Br₃F in Cmc2₁ (pressurized to 6 GPa) was studied in HSE06+D3, where its lattice parameter a equals 6.251 Å, its b-axis lattice constant equals 7.961 Å, its cell length c equals 7.062 Å, its crystallographic density Dx equals 4.889 g/cm^3, its avg. NN distance rNN equals 2.127 Å and its shortest Br–neighbor distance in the first coordination shell equals 1.899 Å.
Nb₂V₃Mo in R3̄m (in the Nb₂Cr₃Mo lattice) was studied in DFT (r2SCAN), where its avg. NN distance rNN equals 2.628 Å and its mean V-site bond distance (CN = 6) equals 2.489 Å.
HgAl₂O₄ in P4̄2m was studied in DFT (PBEsol), where its formation energy per atom equals -2.16 eV/atom.
Ga₃AlP₄ in Cm was studied in DFT-LDA, where its formation energy per atom equals -0.47 eV/atom.
ZrAu₂Al in P6₃/mmc (under biaxial strain of -1.6% in the (0001) plane) was studied in EAM (force field), where its strain energy Es equals 4.075 meV/atom and its mean in-plane stress σ∥ (positive = tensile) equals -2.006 GPa.
Within DFT (r2SCAN), VCu₂ in Cmcm is found to have a DOS within ~0.4 eV of EF of 0.754 states/eV per atom.
Ba₂Cu₂Cd₂Te₅ in C2/m was studied in hybrid DFT (HSE06), where its Debye temperature ΘD from the average sound velocity equals 166.6 K.
Within HISS, EuPt in P6₃/mmc is found to have a C13 of 44.41 GPa, a C33 of 138.2 GPa, a C44 of 26.67 GPa, a highest spin moment of any atom of 6.979 μ_B, a VRH Poisson's ratio of 0.313 and a polycrystalline longitudinal elastic wave velocity vl of 3.031 km/s.
Mg₃CdZnSeTe₄ in Cm was studied in DFT (PBEsol) (remark: without LO-TO splitting), where its highest optical phonon frequency at Γ equals 277 cm⁻¹.
Within vdW-DF-C09, fluorite TiO₂ is found to have a mean atomic volume of 9.2 A^3/atom. In experiments on TiO2 (P42/mnm), the volume is 10.41 Å³/atom (diffraction).
Within MS-B86bl, PdAu2Fe4 in Cmmm is found to have a DOS within ~0.2 eV of EF of 0.691 states/eV per atom, a spin polarisation of the electronic states near the Fermi level of -59.24 % and a highest spin moment of any atom of 2.793 μ_B.
Mg2PdO3 in Immm was studied in DFT (r2SCAN), where its crystallographic density Dx equals 5.588 g/cm^3, its avg. NN distance rNN equals 2.086 Å, its lattice parameter a equals 3.039 Å, its b-axis lattice constant equals 4.288 Å, its cell length c equals 9.261 Å and its mean Pd-site bond distance (CN = 6) equals 2.238 Å.
SnSi₂O₆ in C222 (under biaxial strain of -2.4% in the (001) plane) was studied in rev-vdW-DF2, where its calculated band gap equals 3.32 eV.
Within DFT-LDA, K2LiScBr6 in P4/mcc is found to have a mean atomic volume of 26.9 A^3/atom.
Ag₂NiSn in P4/nmm was studied in hybrid DFT (HSE06) (remark: doubtful: it relaxed to a cell whose proportions differ from the given one's by over 8%), where its lowest optical-branch frequency at the BZ center (negative for an imaginary mode) equals 59.52 cm⁻¹.
FeSn2TaO8 in Immm was studied in r2SCAN-L (remark: not the ground state), where its magnetization M equals 0.42 μB/atom.
Within HSE06+D3(BJ), CeBr₃ in Cmcm is found to have a highest spin moment of any atom of 0.981 μ_B.
Within DFT (PBEsol), TaCo in P4/mmm (in the TaPd lattice) is found to have a C44 of 41.52 GPa and a highest spin moment of any atom of 0.034 μ_B.
Within DFT-LDA, Ca₂Cu₂BiSb in P4̄m2 is found to have a DOS within ~0.4 eV of EF of 0.063 states/eV per atom, a G_VRH of 42.52 GPa, a VRH-averaged elastic modulus E of 105.8 GPa, a C11 of 123.5 GPa, a C12 of 46.27 GPa and a C13 of 36.91 GPa.
antiperovskite Ca₃SnO (under biaxial strain of +1.5% in the (110) plane) was studied in WC, where its calculated band gap equals 0.00 eV.
Within DFT (r2SCAN), YTi₃N₄ in P6₃/mmc is found to have a formation energy per atom of -1.85 eV/atom.
Al₅P₂As₃ in I4̄m2 (pressurized to 2 GPa) was studied in HLE17, where its median optical excitation energy equals 5.401 eV.
Within DFT (PBEsol), TaNb₂Mo₂W₆ in Cm is found to have a mean atomic volume of 16.0 A^3/atom.
Within HISS, CsCrAs₂S₇ in C2 (in the CsCrP₂S₇ lattice) is found to have a magnetization M of 0.27 μB/atom.
PdPt₂Sb₂ in R3̄m was studied in SevenNet-0 (machine-learned potential) (remark: without LO-TO splitting), where its highest optical phonon frequency at Γ equals 146 cm⁻¹.
Mg₄STe₃ in P3m1 was studied in DFT (PBEsol), where its bulk elastic modulus equals 39 GPa.
Within rev-vdW-DF2, NaCl-type AlP is found to have a calculated band gap of 0.00 eV. Measurements on AlP (F-43m) find a band gap of 2.45 eV (300 K, indirect).
Sb4MnSe8 in R-3m was studied in hybrid DFT (HSE06), where its highest spin moment of any atom equals 4.308 μ_B.
Within DFT-LDA, C₄H₄N₈ in P2₁/c (pressurized to 6 GPa) (remark: doubtful) is found to have a mh* (harmonic average over directions) of 1.956 mₑ.
Within vdW-DF-cx, InSnSb in F-43m is found to have a lowest optical-branch frequency at the BZ center (negative for an imaginary mode) of 59.53 cm⁻¹.
Nb₂CrB₆ in P6/mmm was studied in MACE-MPA-0 (machine-learned potential), where its lowest optical-branch frequency at the BZ center (negative for an imaginary mode) equals 130.3 cm⁻¹.
Within PET-OMat-S (machine-learned potential), Ni₂Mo₂AgCu₃ in P4mm is found to have a bulk elastic modulus of 163 GPa.